| Formula | Symmetry | Case | observed | Theory | Calculated band gap [eV] |
|---|---|---|---|---|---|
| Na2ZnO2 | Pbcn | - | - | r²SCAN | 2.06 |
| Fr2 S3 Si1 | #12 | - | - | r2SCANh | 3.52 |
| Ag1 Bi1 Br6 Rb2 | #225 | - | - | HSE | 2.18 |
| Cd1 K2 P2 Zn1 | #72 | - | - | evGW0 | 1.55 |
| Ge1 Hf1 Pd1 | #186 | - | - | r²SCAN | 0.00 |
| I2 S2 Zr1 | #12 | - | - | rev-vdW-DF2 | 1.23 |
| Cr1 Li2 O3 | #11 | - | - | r2SCAN+U | 1.92 |
| F6 Fr2 Ti1 | #186 | - | - | HSE | 7.33 |
| CsCl-type RbI | - | - | RbI (rocksalt, Fm-3m): band gap 6.1 eV | HSE | 4.56 |
| CsAlGeSi4 | Ama2 | - | - | HSE | 0.00 |
| Ca4 In1 Mg4 Na1 | #83 | - | - | r²SCAN | 0.00 |
| Bi1 Hg1 I1 O2 | #11 | start: r²SCAN | - | GW (G0W0@r2SCAN) | 2.72 |
| Na3 O3 Rb1 Sn1 | #4 | - | - | HSE | 2.80 |
| Cl4 Ge1 | #14 | - | - | HSEsol | 5.85 |
| As2 Cu3 K1 | #166 | - | - | HSE06+D3 | 0.00 |
| Ag2 K1 S4 V1 | #40 | - | - | HSE | 1.90 |
| Gd1 Mg1 Tl1 | #189 | - | - | r²SCAN | 0.00 |
| spinel MgRh2O4 | #227 | - | - | HSE | 3.12 |
| Ag2 Pd3 Se4 | #14 | - | - | r2SCAN+rVV10 | 0.00 |
| Br4 I2 Li1 Nb1 | #5 | - | - | HSEsol | 1.68 |
| Li2TeI6 | R-3 | - | - | HSE | 2.51 |
| La3Sn2Si | Cmcm | - | - | r²SCAN | 0.00 |
| Ba1 Na1 Sb1 | #216 | - | - | HSE | 1.84 |
| Sb1 Se3 Tl3 | #160 | - | - | HSE | 1.48 |
| B1 Be1 Ga1 S4 | #82 | - | - | DD-r2SCANH with spin-orbit coupling | 3.60 |
| SrAgAs | P63/mmc | - | - | HSE | 0.34 |
| Ni1 S6 Ta3 | #182 | - | band gap 0 eV (metallic, no gap) | r2SCANh | 0.00 |
| FePd | Pmmm | - | - | r²SCAN | 0.00 |
| Rb6V11O28 | Cm | - | - | r2SCAN+U | 0.08 |
| Cl5 K1 Pb1 | #155 | - | - | HSE | 2.71 |
| Mg1 N2 Sn1 | #31 | - | Mg1 N2 Sn1 (alloy, Fm-3m): band gap 2.3 eV | r2SCANh | 1.23 |
| Hg1 Sn1 Te4 Tl2 | #121 | - | - | HSE | 0.70 |